DFT results

Calculations on tetragonal yttrium oxytelluride (Y2O2Te) in I4/mmm, No. 139 (+2% (001) biaxial strain) with r²SCAN yield a volume of 19.7 Å³ per atom. With GGA-PBEsol, we obtain for orthorhombic PZT 50/50 (Pb2ZrTiO6) in Pmm2, No. 25 (+1% (001) biaxial strain) a lattice constant a of 4.047 Å, a lattice constant b of 8.011 Å, a lattice constant c of 4.214 Å, a density of 7.893 g/cm³, a mean distance to the nearest neighbour of 2.038 Å and a shortest distance from Pb to its first shell of neighbours of 2.470 Å. Calculations on zinc-blende CuCl in F-43m (+3% uniaxial strain along [110]) with GGA-PBE yield an energy relative to the unstrained cell of 1.731 meV/atom and a uniaxial stress, positive in tension of 1.038 GPa. With GGA-PBE, we obtain for orthorhombic Mo2Fe in Fmmm, No. 69 (uniaxial strain ∥ [001]: +3%) a spin polarisation near the Fermi level of 8.99 %, a largest spin moment on one atom of 2.297 μB and a uniaxial stress, positive in tension of 7.039 GPa. With SevenNet-0 (machine-learned potential), we obtain for monoclinic Li2VInO4 in P2/m, No. 10 a shear modulus (Hill average) of 36.12 GPa and a Young's modulus (Hill average) of 96.60 GPa. With GGA-PBEsol, we obtain for rhombohedral MgSnCS in R3m, No. 160 (constrained to the MgSnCSe lattice) a calculated band gap of 0.00 eV. Calculations on double perovskite Ba2CoMoO6 with r²SCAN yield a volume of 13.1 Å³ per atom. Measurements on Ba2CoMoO6 (Fm-3m) find a volume of 13.22 Å³/atom (diffraction). Calculations on a two-dimensional crystal of ZrSnSe3Te with GGA-PBEsol (remark: doubtful) yield a work function of 5.45 eV. Calculations on tetragonal SrCaHfRuO6 in I-4, No. 82 with GGA-PBE yield a calculated band gap of 0.00 eV. With MACE-MPA-0 (machine-learned potential), we obtain for Cu3Au-type PtCu3 (constrained to the PtNi3 lattice) a shear modulus (Hill average) of 71.22 GPa, a Young's modulus (Hill average) of 192.6 GPa, an elastic constant C11 of 263.5 GPa, an elastic constant C12 of 193.5 GPa, an elastic constant C44 of 114.2 GPa and a Poisson's ratio (Hill average) of 0.352. With LDA, we obtain for rhombohedral Au4C3 in R-3m, No. 166 a density of states within about 0.2 eV of the Fermi level of 0.421 states/eV per atom. Calculations on hexagonal CuSiN2 in P-6m2, No. 187 with optB86b-vdW yield a density of states within about 0.2 eV of the Fermi level of 0.266 states/eV per atom and a mean Fermi velocity of 5.615 10⁵ m/s. Calculations on tetragonal trimolybdenum phosphide (Mo3P) in I-42m, No. 121 (uniaxial strain ∥ [100]: -1.6%) with GGA-PBEsol yield a volume of 14.2 Å³ per atom. In the lab, unstrained Mo3P (I-42m) shows a volume of 14.46 Å³/atom (173 K, diffraction). With GGA-PBEsol, we obtain for cubic LiZrPt2 in Fm-3m, No. 225 (under an applied pressure of 6 GPa) (remark: without LO-TO splitting) a top optical phonon of 399 cm⁻¹. With SCAN, we obtain for hexagonal palladium monogermanide (PdGe) in P63/mmc, No. 194 (wurtzite starting geometry) (remark: doubtful: it includes the strain energy of another functional's geometry) an energy of formation of -0.16 eV per atom. Calculations on trigonal lanthanum scandate (LaScO3) in P-3m1, No. 164 (constrained to the LaYO3 lattice) with AM05 yield a hole mass (harmonic mean over directions) of 3.511 m_e. With GGA-PBE, we obtain for tetragonal HfVO4 in I-4m2, No. 119 (-3% (001) biaxial strain) a volume of 12.4 Å³ per atom. Calculations on normal spinel magnesium gallate (+1.5% (001) biaxial strain) with GFN1-xTB (tight binding) yield an energy relative to the unstrained cell of 1.268 meV/atom and a mean in-plane stress, positive in tension of 1.238 GPa. With GGA-PBEsol, we obtain for AlPt in Pm-3m (on the lattice of NiPt) a mean distance to the nearest neighbour of 2.550 Å and a mean distance from the Al site to its 8 nearest neighbours of 2.550 Å. Calculations on monoclinic H4MgCdO4 in C2/m, No. 12 with PBE+D3(BJ) (remark: without LO-TO splitting) yield a top optical phonon of 3728 cm⁻¹. With HSE06@PBE, we obtain for KO4Br in I41/a a calculated band gap of 5.10 eV. Calculations on Al3Ti2 in R-3m with GGA-PBE yield an energy of formation of -0.11 eV per atom. Calculations on AuCo2AlO4 in C2/m with r²SCAN yield a density of states within about 0.2 eV of the Fermi level of 0.299 states/eV per atom. With PET-OMAD-S+D3(BJ) (machine-learned potential), we obtain for rhombohedral IGZO (InGaZnO4) in R3m, No. 160 (-1.5% (0001) biaxial strain) an energy relative to the unstrained cell of 4.614 meV/atom and a mean in-plane stress, positive in tension of -4.421 GPa. Calculations on tetragonal VZrC2 in P4/nmm, No. 129 with r²SCAN (remark: doubtful: it includes the strain energy of another functional's geometry) yield an energy of formation of -0.64 eV per atom. With MACE-MPA-0 (machine-learned potential), we obtain for orthorhombic Fe3RhCo2 in Pmma, No. 51 (uniaxial strain ∥ [001]: -0.8%) an energy relative to the unstrained cell of 0.369 meV/atom and a uniaxial stress, positive in tension of -1.201 GPa. Calculations on FeNiC2O6 in R-3 with vdW-DF-cx (remark: not the ground state) yield a calculated band gap of 0.00 eV. Calculations on trigonal ordered In0.5Ga0.5Se in P3m1, No. 156 with HSEsol yield a calculated smallest direct gap of 1.042 eV. With RPBE, we obtain for ZrW3Si8 in Cm (remark: doubtful: it includes the strain energy of another functional's geometry) an energy of formation of -0.06 eV per atom. Calculations on orthorhombic SrPbRu2O6 in Imm2, No. 44 with MACE-MPA-0 (machine-learned potential) yield a volume of 12.7 Å³ per atom. Calculations on monoclinic ordered Sn0.5Si0.5O2 in P21, No. 4 (-0.5% (010) biaxial strain) with GGA-PBEsol yield a longest distance from Sn to its first shell of neighbours of 2.185 Å and a strain normal to the (010) plane of 0.134 %. Calculations on Co2SiO4 in Fd-3m (+1% biaxial strain in the (001) plane) with PET-OMat-S (machine-learned potential) yield a volume of 9.9 Å³ per atom. When unstrained Co2SiO4 (Pnma) is measured, the volume is 10.56 Å³/atom (300 K, diffraction).